First-principles data

| compound | symmetry | system | method | remark | result | expt. |
|---|---|---|---|---|---|---|
| Pb$_{4}$Ba$_{3}$Ge$_{2}$ | P-3m1 | - | r2SCAN | - | magnetic moment 0.0 μB/atom | - |
| La2GeTe4 | P21/m | - | r2SCAN+rVV10 | - | density 5.65 g/cm³; energy above competing phases 102 meV/atom; cohesive energy 4.52 eV/atom | - |
| LaSmSiO5 | C2/m | - | r2SCAN | - | density 5.98 g/cm³; energy above competing phases 111 meV/atom | LaSmSiO5 (P21/c): density 6.1 g/cm³ (solid solution) |
| Na2SnIrO6 | P21/c | - | r2SCAN | - | formation energy -1.4 eV/atom | - |
| CrZn3P4 | P21/c | - | r2SCAN+rVV10 | the magnetic order is undecided | magnetic moment 0.4 μB/atom | - |
| Mn$_{8}$Nb$_{3}$Zr (110) surface | P-4m2 | - | r2SCAN | - | surface energy 2.3 J/m2 | - |
| OsTcTe4 | P21/c | double counting: fixed, kelvin: 600 | PBEsol+DMFT at 600 K with a fixed double counting, paramagnetic | - | paramagnet's gap by DMFT 0.0 eV; mass enhancement by DMFT 2.50; electronic heat capacity coefficient γ by DMFT, per formula unit 45.5 mJ/(mol K²); paramagnet's largest lasting local moment along one axis by DMFT 1.00 μB; largest instantaneous local moment along one axis by DMFT 1.86 μB | - |
| BiNi$_{3}$N | P4/nmm | - | r2SCAN+rVV10 | - | computed band gap 0.0 eV | - |
| ScC$_{3}$Bi$_{4}$ | P3 | - | r2SCAN+rVV10 | - | volume 23 Å³/atom | - |
| CoSr$_{4}$N$_{3}$ | C2/m | - | r2SCAN | - | largest atomic moment 2.05 μB; magnetisation 0.00 T; size of the spin polarisation at Fermi level 0.00 %; lead of parallel spins over the best other order -17 meV per magnetic atom | - |
| WRu$_{2}$O$_{6}$ | P2$_{1}$/c | - | r2SCAN | - | density 8.52 g/cm³; energy above competing phases 44 meV/atom; cohesive energy 5.76 eV/atom | - |
| Sc3Ti5Ni8 | Pm-3m | (110) surface, no spin | r2SCAN | - | surface energy 1.5 J/m2 | - |
| Au$_{2}$LiCs | I-42d | - | r2SCAN | - | volume 31 Å³/atom | - |
| RuGd$_{2}$O$_{5}$ | C2 | - | r2SCAN | - | largest atomic moment 6.83 μB; magnetisation 0.00 T | - |
| Mo4B | P4/nbm | - | r2SCAN | - | formation energy 0.1 eV/atom | - |
| Cr$_{8}$Th$_{3}$LaSi$_{8}$ | P4/mmm | double counting: fixed, bands: r2scan, kelvin: 600 | r2SCAN+DMFT at 600 K with a fixed double counting, paramagnetic | - | paramagnet's gap by DMFT 0.0 eV; paramagnet's largest lasting local moment along one axis by DMFT 1.45 μB; largest instantaneous local moment along one axis by DMFT 2.44 μB | - |
| delta-aluminum oxyhydroxide | Pmn2$_{1}$ | - | r2SCAN+rVV10 | - | shear modulus 152 GPa; Young's modulus 355 GPa | shear modulus 145.2 GPa (single crystal, Brillouin scattering) |
| Al$_{15}$BeFe$_{4}$Nb$_{4}$ | P-4m2 | - | r2SCAN | - | density 4.81 g/cm³; energy above competing phases 38 meV/atom; cohesive energy 4.61 eV/atom; states at Fermi level 0.18 per eV per atom | - |
| SnBeAsP (110) surface | Cc | - | r2SCAN | may be polar | surface energy 1.0 J/m2 | - |
| Pd$_{6}$B | C2/c | temperature: 300 | Boltzmann equation in r2SCAN | without scattering by electrons; metallic, and in good metals electrons carry most of the heat; the lattice part leaves out scattering by electrons, so may be too high | mean lattice thermal conductivity at 300 K by the Boltzmann equation in r2SCAN 3.55 W/(m K); lattice thermal conductivity in its worst direction at 300 K by the Boltzmann equation in r2SCAN 3.46 W/(m K); ratio of the best direction's lattice thermal conductivity to the worst's at 300 K by the Boltzmann equation in r2SCAN 1.07 | - |
| Nb$_{6}$MnO$_{4}$ | P4/mmm | - | PBEsol | - | density 7.86 g/cm³; energy above competing phases 97 meV/atom; states at Fermi level 0.54 per eV per atom | - |
| BaS$_{3}$O$_{9}$ | Imm2 | - | HSE06 | - | magnetic moment 0.0 μB/atom | - |
| ZnCo3Fe7GeO16 | Cm | - | r2SCAN+U | - | volume 11 Å³/atom | - |
| SnV$_{3}$ (210) surface | Pm-3n | - | r2SCAN | - | surface energy 2.0 J/m2 | - |
| C15 Ni$_{2}$Ca (111) surface | Fd-3m | - | r2SCAN | - | surface energy 1.2 J/m2 | - |
| FeMnNb$_{4}$Ge | P2/m | - | r2SCAN | - | density 8.38 g/cm³; energy above competing phases 36 meV/atom; cohesive energy 5.56 eV/atom; states at Fermi level 0.60 per eV per atom | - |
| InCs$_{2}$SbCl$_{6}$ | Fm-3m | - | r2SCAN | - | bulk modulus 18 GPa | - |
| Ga$_{2}$SrGeN$_{4}$ | Cc | - | r2SCAN | - | volume 13 Å³/atom | - |
| InKSe$_{2}$ | I4/mcm | - | r2SCAN+rVV10 | - | magnetic moment 0.0 μB/atom | - |
| PtSi$_{2}$As$_{4}$ | P-3 | - | r2SCAN+rVV10 | - | formation energy -0.3 eV/atom | - |
| SrTa2H6 | Fd-3m | - | r2SCAN | - | density 8.43 g/cm³; energy above competing phases 20 meV/atom; cohesive energy 3.87 eV/atom; states at Fermi level 0.28 per eV per atom | - |
| FeNaS$_{2}$ | I-42d | - | r2SCAN | - | shear modulus 10 GPa; Young's modulus 27 GPa | - |